Q: What does PET-OMat-S (machine-learned potential) give for Cs2NaTbCl6 (Fm-3m)?
A: The shear modulus (Hill average) is 10.62 GPa, the Young's modulus (Hill average) is 26.72 GPa, the elastic constant C11 is 34.96 GPa, the elastic constant C12 is 10.09 GPa, the elastic constant C44 is 9.56 GPa and the Poisson's ratio (Hill average) is 0.258.

Task: estimate the r2SCAN+D3(BJ) result for C6H6In2F2O4 (P-1) (at 0.5 GPa).
Answer: electron effective mass 0.94 m_e

Task: estimate the rev-vdW-DF2 result for monoclinic VSnS3Se (Pm).
Answer: magnetic moment 0.10 μB/atom

Q: What does HSE give for monoclinic indium niobate (+1.6% uniaxial deformation along [100], cell otherwise fixed)?
A: The calculated smallest direct gap is 4.884 eV.

Q: What does WC give for tetragonal CoIrSi4 (P4/mmm)?
A: The density of states within about 0.2 eV of the Fermi level is 0.334 states/eV per atom.

Q: What does rVV10 give for tetragonal Pt2RhCo4Ni (P4/mmm)?
A: The lowest optical phonon at the zone centre (negative if imaginary) is 88.14 cm⁻¹.

Q: What does PET-OMat-S (machine-learned potential) give for YFe (P63/mmc)?
A: The elastic constant C44 is 15.32 GPa, the Poisson's ratio (Hill average) is 0.343, the longitudinal speed of sound in a polycrystal is 4.502 km/s, the transverse speed of sound in a polycrystal is 2.203 km/s and the elastic Debye temperature is 269.8 K.

Q: What does r²SCAN give for Hf3Zr3PtSb2 (P-62m) (+1% biaxial strain in the (11-20) plane)?
A: The density of states within about 0.2 eV of the Fermi level is 0.589 states/eV per atom, the energy relative to the unstrained cell is 2.992 meV/atom and the mean in-plane stress, positive in tension is 2.174 GPa.

Task: estimate the r²SCAN result for monoclinic VMoCr2C2 (Pm).
Answer: volume 10.6 Å³/atom

Q: What does r²SCAN give for ZrTiN2 (C2/m) (-4.5% uniaxial strain along [100])?
A: The longest distance from Ti to its first shell of neighbours is 2.285 Å and the mean transverse strain is 1.294 %.

Q: What does GGA-PBEsol give for Mg5PdIn2 (I4/mmm) (-0.5% biaxial strain in the (001) plane)?
A: The energy relative to the unstrained cell is 0.328 meV/atom and the mean in-plane stress, positive in tension is -0.446 GPa.

Q: What does GGA-PBEsol give for Al4Zr2C5 (R-3m) (+0.5% uniaxial strain along [1-100])?
A: The density of states within about 0.4 eV of the Fermi level is 0.174 states/eV per atom, the energy relative to the unstrained cell is 0.293 meV/atom and the uniaxial stress, positive in tension is 1.639 GPa.

Q: What does LAK give for Cs3AuGe4 (Pmmn) (-1.5% uniaxial strain along [010]) (remark: doubtful)?
A: The hole mass (harmonic mean over directions) is 0.553 m_e.

Q: What does HSE06+D3 give for triclinic C16H8N2 (P-1) (under 4 GPa pressure)?
A: The lattice constant a is 3.502 Å, the lattice constant b is 7.927 Å, the lattice constant c is 8.682 Å, the density is 1.679 g/cm³, the mean distance to the nearest neighbour is 1.165 Å and the shortest distance from N to its first shell of neighbours is 1.155 Å.
Experimentally, C16H8N2 (P-1) has a = 3.798, b = 8.391, c = 9.099 Å (103 K, X-ray diffraction, on the paper's own axes).

Task: estimate the vdW-DF3-opt2 result for rhombohedral SrCaIrRh3 (R3m) ((11-20) in-plane biaxial strain of +3%).
Answer: density of states within about 0.2 eV of the Fermi level 1.132 states/eV per atom

Q: What does mBEEF give for trigonal BaFeSeO6 (P312)?
A: The largest spin moment on one atom is 1.706 μB.

Task: estimate the optB86b-vdW result for trigonal TiRuPt2Si5 (P3m1).
Answer: density of states within about 0.2 eV of the Fermi level 0.367 states/eV per atom

Q: What does BEEF-vdW give for trigonal TiSnTaSe6 (P3m1)?
A: The density of states within about 0.2 eV of the Fermi level is 0.382 states/eV per atom.

Q: What does HSE give for Ge2Bi2S5 (Cm)?
A: The formation energy is -0.22 eV/atom.

Q: What does r²SCAN give for hexagonal V4C2InSn (P-6m2)?
A: The volume is 13.3 Å³/atom.

Q: What does vdW-DF give for monoclinic VSn2S4Se2 (C2/m) (lattice parameters set to TaSn2S4Se2 values)?
A: The magnetic moment is 0.12 μB/atom.

Task: estimate the SevenNet-0 (machine-learned potential) result for tetragonal Zn2B2SiO7 (P-42_1m).
Answer: volume 9.4 Å³/atom

Task: estimate the MACE-MPA-0 (machine-learned potential) result for tetragonal Sr2RuS4 (I4/mmm).
Answer: formation energy -1.12 eV/atom

Q: What does PET-OMat-S (machine-learned potential) give for monoclinic CdHgZn2Te4 (Pm) ((001) in-plane biaxial strain of +2.4%)?
A: The energy relative to the unstrained cell is 7.778 meV/atom and the mean in-plane stress, positive in tension is 1.531 GPa.